Computed values

With r²SCAN+rVV10, we obtain for In3AsSe3 (Cmc21) a calculated band gap of 1.02 eV.
With r2SCAN, we obtain for the CuGeZr (013) surface (Pnma, no. 62) a surface energy of 1.79 J/m².
Calculations on CaCu5-type Fe<sub>5</sub>Th with r2SCAN yield a largest atomic moment of 2.69 μB, a magnetisation of 1.47 T, a size of the spin polarisation at Fermi level of 59 % and a lead of parallel spins over the best other order of 132 meV per magnetic atom.
With HSE06, we obtain for Ag<sub>2</sub>BaSe<sub>4</sub>Sn (I222, no. 23) a calculated least direct gap of 1.13 eV.
With HSE06, we obtain for AsCuF<sub>7</sub> (Imma, no. 74) a calculated least direct gap of 5.00 eV.
With r²SCAN+rVV10, we obtain for Li<sub>2</sub>P<sub>2</sub>Zr (P-3m1, no. 164) a volume of 16.9 Å³ per atom.
Calculations on LiCa3RuO6 (R-3c) with r2SCAN yield a volume of 11.9 Å³ per atom.
Measurements on Cd4KP3 (R-3m) find a volume of 24.20 Å³/atom (200 K, diffraction). Calculations on Cd<sub>4</sub>KP<sub>3</sub> (R-3m, no. 166) with r2SCAN yield a volume of 24.5 Å³ per atom.
Calculations on ILa<sub>2</sub>Rh<sub>2</sub> (P6<sub>3</sub>/mmc, no. 194) with r²SCAN+rVV10 yield a formation energy of -1.02 eV per atom.
Calculations on SnCl3 (R-3) with r²SCAN+rVV10 yield a highest vibration at the zone centre, without the longitudinal shift of 303 cm⁻¹, a strongest Raman line between 150 and 450 cm⁻¹ of 303 cm⁻¹, a scattering efficiency of the strongest Raman line between 150 and 450 cm⁻¹ of 2238.3 10⁻⁹ per cm and steradian, a scattering efficiency of all the Raman lines between 150 and 450 cm⁻¹, longitudinal ones aside of 3542.5 10⁻⁹ per cm and steradian and a share of the strongest Raman line between 150 and 450 cm⁻¹ in the area of all above 50 cm⁻¹, longitudinal ones aside of 55 %.
With r2SCAN, we obtain for Y3GePo2 (P-3m1) a resistivity at 300 K of 38.0 μΩ cm.
Calculations on Li2BaBi2S2 (R-3m) with r²SCAN+rVV10 yield a volume of 28.8 Å³ per atom.